Calculated properties

| Formula | Space group | Method | Volume per atom [Å³ per atom] | lab value |
|---|---|---|---|---|
| Li4SnSe4 | Pnma | r2SCAN+rVV10 | 22.6 | volume 22.50 Å³/atom (173 K, diffraction) |